Simulation summary

Q: What does HSE give for monoclinic Pt3Pd6TlCd2 (space group C2/m)?
A: The ΔE_f is -0.33 eV per atom.

Task: estimate the r²SCAN result for Zr6AuSn (space group Pm-3).
Answer: V/N 21.5 Å³/atom

Q: What does GGA-PBEsol give for Ti4SiC2As (space group P-6m2)?
A: The C33 is 302.8 GPa, the C44 is 156.1 GPa, the Poisson's ratio (Voigt–Reuss–Hill average) is 0.267, the speed of sound (longitudinal, polycrystalline) is 7.729 km/s, the isotropic aggregate V_S is 4.355 km/s and the elastic-constant Debye temperature T_D is 617.2 K.

Q: What does BLYP+D3(BJ) give for Ba2MgS2Br2 (space group I4/mmm)?
A: The K_0 is 41 GPa.

Q: What does r²SCAN give for tetragonal AuIn3As2Te2 (space group P-4m2)?
A: The lattice parameter a is 4.423 Å, the length of lattice vector c is 12.64 Å, the ρ is 6.355 g cm⁻³, the average nearest-neighbor distance is 2.686 Å, the minimum first-shell distance around In is 2.662 Å and the longest In bond length in the first coordination shell is 2.824 Å.

As measured, NaScW2O8 (P2/c) has a density of 6.34 g/cm³ (single crystal).
Task: estimate the HSE result for tetragonal NaScW2O8 (space group I-4).
Answer: ρ 6.663 g cm⁻³, average nearest-neighbor distance 1.875 Å, lattice parameter a 5.064 Å, length of lattice vector c 10.96 Å and ⟨d_NN⟩ (Sc site, 8-fold coordination) 2.270 Å

Task: estimate the HISS result for PbZn2CdSe2Te2 (space group Cm).
Answer: electron effective mass 0.46 m₀

Q: What does GGA-PBEsol give for hexagonal LaPdP (space group P-6m2)?
A: The near-Fermi-level density of states (DOS, window half-width ≈ 0.2 eV) is 0.311 states/eV per atom, the mean Fermi speed is 3.475 10⁵ m/s, the Hill shear modulus is 49.52 GPa, the polycrystalline Young's modulus (Hill) is 129.8 GPa, the C11 is 210.2 GPa and the C12 is 108.7 GPa.

Q: What does GGA-PBEsol give for K2MnCl4Br2 (space group I4/mmm) (+2.4% biaxial strain in the (001) plane)?
A: The V/N is 26.6 Å³/atom.

Q: What does TASK give for orthorhombic LaGaSe2 (space group Pmn2_1)?
A: The computed VBM–CBM gap is 2.29 eV.

Q: What does rev-vdW-DF2 give for orthorhombic Nb2WSi6 (space group C222)?
A: The near-Fermi-level density of states (DOS, window half-width ≈ 0.2 eV) is 0.296 states/eV per atom.

Task: estimate the r²SCAN result for In3BP4 (space group R3m) (on the lattice of Ga3BP4) (remark: without LO-TO splitting).
Answer: highest Γ-point phonon frequency 844 1/cm

Task: estimate the HSE result for rhombohedral Mg2Pb3S3Se2 (space group R-3m) (biaxially strained by -1% in the (10-10) plane).
Answer: V/N 23.8 Å³/atom

Q: What does HSE give for orthorhombic YScInN3 (space group Imm2)?
A: The computed direct band gap is 2.740 eV.

In the lab, unstrained SiO2 (P3121) shows a volume of 12.62 Å³/atom (diffraction).
Q: What does GGA-PBEsol give for β-cristobalite silica (space group I-42d) (biaxially strained by +1.6% in the (001) plane)?
A: The V/N is 15.6 Å³/atom.

Q: What does r2SCAN+SOC give for monoclinic Au2ZnSiS2Se2 (space group C2)?
A: The computed direct band gap is 1.164 eV.

Q: What does optB86b-vdW give for triclinic Sr3CaPb2Sn2O12 (space group P1) (remark: doubtful: it includes the strain energy of another functional's geometry)?
A: The ΔE_f is -2.24 eV per atom.

Q: What does r²SCAN give for orthorhombic In3P2As (space group Pmn2_1) (remark: without LO-TO splitting)?
A: The highest Γ-point phonon frequency is 334 1/cm.

Task: estimate the GGA-PBEsol result for hexagonal Zr6HfAl (space group P-6m2) (remark: without LO-TO splitting).
Answer: highest Γ-point phonon frequency 240 1/cm

Q: What does r²SCAN give for SrMgAl3 (space group I-4m2)?
A: The ΔE_f is -0.23 eV per atom.

Q: What does r²SCAN give for monoclinic MgZnCd2Te4 (space group Cm) (biaxially strained by -1.5% in the (010) plane)?
A: The lattice parameter a is 14.85 Å, the unit-cell parameter b is 4.593 Å, the length of lattice vector c is 7.754 Å, the ρ is 5.258 g cm⁻³, the average nearest-neighbor distance is 2.717 Å and the minimum first-shell distance around Cd is 2.807 Å.

Q: What does PBEsol+SOC give for orthorhombic ScVO2Br2 (space group Pmm2)?
A: The largest atomic spin magnetic moment is 1.866 Bohr magnetons and the magnitude of the largest atomic orbital magnetic moment is 0.054 Bohr magnetons.

Q: What does GGA-PBEsol give for Li4SrN2 (space group I41/amd)?
A: The computed direct band gap is 1.227 eV.

Task: estimate the r2SCAN+SOC result for monoclinic BaZnCd (space group C2/m).
Answer: near-Fermi-level density of states (DOS, window half-width ≈ 0.2 eV) 0.578 states/eV per atom